Within HSE06, the Ca-Zn-Sn compound Ca₂ZnSn [P4/mmm] is found to have a θ_D from elastic constants of 263.1 K.
chalcopyrite CdGeP2 [I-42d] was studied in r2SCAN, where its theoretical density equals 4.565 g/cm3, its nearest-neighbor distance averaged over all atoms equals 2.394 angstrom, its a-axis length equals 5.760 angstrom, its unit cell dimension c equals 10.83 angstrom and its avg. NN distance at the P site (4 neighbors) equals 2.450 angstrom. Measurements on it find a density of 4.66 g/cm³ (298 K, X-ray) and a = 5.741, c = 10.775 Å.
the Sc-Zn-Sn compound Sc₂Zn₂Sn [Cmmm] was studied in LDA, where its DOS within ~0.2 eV of E_F equals 0.906 states/eV per atom.
Within PET-OMat-S (machine-learned potential), ZrRhSb [F-43m] is found to have a V/N of 21.1 Å^3/atom.
FrRbK₂OCl₂ [I4mm] was studied in HSE06, where its ΔE_f equals -1.58 eV/atom.
Within SCAN+rVV10, CoTaO₃ (cobalt tantalum oxide) [R3̄] (lattice fixed to that of CoVO₃) is found to have a net spin moment of 0.40 μB/atom.
ZrCuSi (zirconium copper silicide) [P6̄m2] was studied in HSE06, where its K_0 equals 140 GPa.
Within HSE06, MgAg₂SiTe₄ [I4̄] is found to have a conduction-band effective mass of 0.16 m_0.
Within MACE-MPA-0 (machine-learned potential), Cs₂CdS₂ (cesium cadmium sulfide) [Ibam] is found to have a ΔE_f of -1.00 eV/atom.
Within BEEF-vdW, the Mg-Ir-Cu compound Mg₄IrCu [I422] is found to have a ΔE_f of -0.27 eV/atom.
Within PBEsol, YSi2 [P6/mmm] is found to have a DOS within ~0.2 eV of E_F of 0.602 states/eV per atom and a Fermi velocity averaged over the Fermi surface of 6.547 10⁵ m/s.
Within LDA, the Zr-Ti-Fe compound ZrTiFe₄ [F4̄3m] (remark: doubtful) is found to have a net spin moment of 0.95 μB/atom.
Within LDA, the Ta-Cr-Mn compound TaCr₂Mn [F4̄3m] ((111) biaxial strain, ε = -1.2%) is found to have a theoretical band gap E_g of 0.00 eV.
Cd4SSe2Te [P2/m] was studied in HISS, where its theoretical band gap E_g equals 0.00 eV.
NbTaC2 [R-3m] was studied in rev-vdW-DF2, where its DOS within ~0.2 eV of E_F equals 0.338 states/eV per atom and its Fermi velocity averaged over the Fermi surface equals 7.291 10⁵ m/s.
Within PBEsol, SrSc₂HfO₆ (strontium scandium hafnium oxide) [R3̄] is found to have a theoretical minimum direct band gap of 4.482 eV.
Within optB88-vdW, the Fe-Co-Sn compound Fe₂Co₃Sn [P3̄m1] (lattice fixed to that of Fe₂Co₃Ge) is found to have a DOS within ~0.2 eV of E_F of 1.229 states/eV per atom, a spin polarization around the Fermi energy of -70.16 % and a maximum spin magnetic moment on a single atom of 2.665 μB.
Within r2SCAN, NbRu₃Si₄ (niobium ruthenium silicide) [R3] is found to have a DOS within ~0.2 eV of E_F of 0.508 states/eV per atom.
Within r2SCAN+rVV10, HfSeTe [P3m1] (at 3 GPa) is found to have a V/N of 25.9 Å^3/atom.
Within PBEsol, Cu₂ZrAs₂ (copper zirconium arsenide) [P3̄m1] is found to have a min. optical phonon freq. at Γ (imag. as negative) of 81.14 cm-1.
Rb₆ICl₅ [P6̄2m] was studied in HSE06, where its theoretical density equals 2.876 g/cm3, its nearest-neighbor distance averaged over all atoms equals 3.321 angstrom, its a-axis length equals 8.131 angstrom, its unit cell dimension c equals 8.239 angstrom, its average distance between I and its 6 nearest neighbours equals 3.567 angstrom and its average distance between Cl and its 6 nearest neighbours equals 3.376 angstrom.
the Ni-Cu-In compound NiCu₃In₂ [P3̄m1] ((101̄0) biaxial strain, ε = +2.4%) was studied in MACE-MPA-0 (machine-learned potential) (remark: without LO-TO splitting), where its highest optical phonon frequency at Γ equals 182 cm-1.
Within HSE06, WPd3 [I4/mmm] is found to have a V/N of 14.6 Å^3/atom.
SrO₂ (strontium oxide) [Immm] (at 7.5 GPa) was studied in HSE06, where its theoretical band gap E_g equals 4.41 eV.
Mg₃ZnSe₄ (magnesium zinc selenide) [R3̄m] was studied in PBEsol, where its θ_D from elastic constants equals 358.3 K.
Within PBEsol, BaCu₂TiO₃Se [P1] (remark: without LO-TO splitting) is found to have a highest optical phonon frequency at Γ of 693 cm-1.
MgSnO₃ (magnesium tin oxide) [P2₁/m] was studied in HSE06+D3(BJ) (remark: without LO-TO splitting), where its highest optical phonon frequency at Γ equals 793 cm-1.
Within PBEsol, BaSrPtO₃ (barium strontium platinum oxide) [C2/m] is found to have a K_0 of 107 GPa.
Within rMS-RPBEl, Ca₃ZnO (calcium zinc oxide) [Pm3̄m] is found to have a V/N of 23.6 Å^3/atom.
Al₄SbAs₃ [P2₁] was studied in PBEsol, where its arithmetic mean of the Voigt and Reuss shear moduli equals 38.00 GPa, its modulus of elasticity (Hill average) equals 95.45 GPa, its energy of mixing ΔE_mix (reference states: AlAs and AlSb, both in space group Pa3̄) equals 16.46 meV/atom, its VRH Poisson's ratio equals 0.256, its calculated Vickers hardness (empirical relation) equals 5.738 GPa and its longitudinal sound velocity v_l (polycrystalline) equals 5.216 km s⁻¹.
MgSnSe₂ (magnesium tin selenide) [R3̄m] was studied in PBEsol on HSE06 bands + spin-orbit coupling, where its isotropic average of the electron mobility at T = 300 K equals 96.50 cm²/(V s), its mobility of electrons within the basal plane at T = 300 K equals 80.69 cm²/(V s), its electron mobility (∥ c, 300 K) equals 128.1 cm²/(V s), its orientation-averaged mobility of holes at 300 K equals 126.8 cm²/(V s), its basal-plane hole mobility at 300 K equals 84.00 cm²/(V s) and its μ_h,c (300 K) equals 212.3 cm²/(V s).
MgCd₅Te₆ (magnesium cadmium telluride) [C222] was studied in AK13, where its theoretical band gap E_g equals 2.21 eV.